Simulation summary

1. CdN4H8Cl2 (C2/m): DFT (r2SCAN) formation enthalpy -0.4 eV atom⁻¹
2. Pt2Si (P63/mmc): DFT (r2SCAN) formation enthalpy -0.4 eV atom⁻¹; vs measured: Pt2Si (I4/mmm): formation enthalpy -190 kJ/mol (298.15 K, calorimetry)
3. RuCo5Cu2 (P-6m2): DFT (r2SCAN) (remark: doubtful: it includes the strain energy of another functional's geometry) formation enthalpy 0.1 eV atom⁻¹
4. Mn3Si4 (I4/mmm), FM ordering: MS-B86bl (remark: doubtful: it includes the strain energy of another functional's geometry) formation enthalpy -0.3 eV atom⁻¹
5. Ti3Fe2Co (Cm): DFT (PBEsol) formation enthalpy -0.2 eV atom⁻¹
6. PbHg2ZnS4 (R3m): PET-OMAD-S (machine-learned potential) formation enthalpy -0.3 eV atom⁻¹
7. AgCu2AsSe4 (I-42m): DFT (PBEsol) formation enthalpy -0.1 eV atom⁻¹
8. Ca2MgHgP4 (I-4m2): MACE-MPA-0 (machine-learned potential) formation enthalpy -0.5 eV atom⁻¹
9. Ru2O2BrCl3 (C2): rev-vdW-DF2 formation enthalpy -0.9 eV atom⁻¹
10. Ti5NbRu6 (Immm): vdW-DF3-opt2 (remark: doubtful: it includes the strain energy of another functional's geometry) formation enthalpy -0.7 eV atom⁻¹
11. C18F12 (C2/c): DFT (LDA) (remark: doubtful: it includes the strain energy of another functional's geometry) formation enthalpy -0.7 eV atom⁻¹
12. InLiO2 (P63/mmc): AM05 formation enthalpy -1.6 eV atom⁻¹